Sr4B2O6BrCl (P3m1, no. 156), cell parameters taken from Ba4B2O6BrCl / DFT (r2SCAN) / lowest optical phonon at the zone centre (negative if imaginary) 37.27 cm⁻¹ / mean electronic relative permittivity 2.695 / long-wavelength refractive index (mean over directions) 1.641 / birefringence (extraordinary less ordinary index) -0.067
CsRb2KH4 (P4/mmm, no. 123), -4.5% biaxial (001) strain at constant perpendicular cell length / revTPSS / theoretical smallest direct gap 2.615 eV
Na2AgCl3 (Immm, no. 71) / hybrid DFT (HSE06) / theoretical smallest direct gap 4.523 eV
In5N2P2As (R3m, no. 160), +2.4% biaxial (0001) strain at constant perpendicular cell length / PET-MAD-S 1.6 (machine-learned potential) / energy relative to the unstrained cell 13.27 meV/atom / mean in-plane stress, positive in tension 3.850 GPa
Mg2PbO4 (Fd-3m, no. 227) / SevenNet-0 (machine-learned potential) / lowest optical phonon at the zone centre (negative if imaginary) 88.85 cm⁻¹
Hf2ZnIn (P4/mmm, no. 123) / DFT-PBEsol / resistivity times mean free path, ρλ (in the basal plane) 8.899 10⁻¹⁶ Ω m² / Poisson's ratio (Hill average) 0.300 / longitudinal speed of sound in a polycrystal 3.949 km/s / transverse speed of sound in a polycrystal 2.110 km/s / elastic Debye temperature 262.8 K
CsRbK2Br4 (P2/m, no. 10) / DFT (r2SCAN) / mean electron mass 0.39 electron masses
BaSrPdSi (R3m, no. 160) / mBEEF / density of states within about 0.2 eV of the Fermi level 0.555 states/eV per atom
barium titanium sulfide (BaTiS3) (Cmmm, no. 65) / hybrid DFT (HSE06) / theoretical smallest direct gap 0.669 eV [observed: BaTiS3 (quasi-1D hexagonal, P63cm): band gap = 0.35 eV (polarised infrared transmission)]
brookite titanium dioxide (Pbca, no. 61) / N12 / volume 11 Å³ per atom [observed: volume = 10.72 Å³/atom (diffraction)]
Sc2InAlGaN5 (Cm) / GW (G₀W₀@HSE06) / theoretical band gap 3.3 eV
In3GaNSb3 (R3m, no. 160) / hybrid DFT (HSE06) / energy of formation 0.1 eV per atom
Cu2PbTe3 (Cm, no. 8) / vdW-DF-cx / theoretical band gap 0.0 eV
Cd4SSeTe2 (Pmm2, no. 25) / DFT-PBEsol / density of states within about 0.2 eV of the Fermi level 0.236 states/eV per atom
BaHfSe3 (R-3c, no. 167) / SCAN+rVV10 / energy of formation -1.8 eV per atom
TaTiMo10 (C2/m) / MACE-MPA-0 (machine-learned potential) / transverse speed of sound in a polycrystal 3.219 km/s / elastic Debye temperature 427.5 K
Ag2ZnSiS4 (I-42m) / DFT-PBEsol / energy of formation -0.5 eV per atom
SrRu2O6 (P-31m, no. 162) / optB88-vdW / volume 14 Å³ per atom
TiHfNiAu (P4mm, no. 99) / optB88-vdW / volume 17 Å³ per atom
Al5P2AsBi2 (I-4m2), on the lattice of Al5P2AsSb2 / evGW0@r2SCAN / theoretical smallest direct gap 1.048 eV
PbZnSSe (P63mc, no. 186), under 1 GPa pressure / DFT (LDA) / theoretical band gap 0.3 eV
Cr2Ir (Fd-3m, no. 227) / optPBE-vdW / density of states within about 0.2 eV of the Fermi level 0.762 states/eV per atom
ordered Sn0.75Ge0.25S2 (P1, no. 1) / DFT-PBEsol / bulk modulus 13 GPa
NbNi5 (Cmmm, no. 65) / hybrid DFT (HSE06) (remark: without LO-TO splitting) / top optical phonon 265 cm⁻¹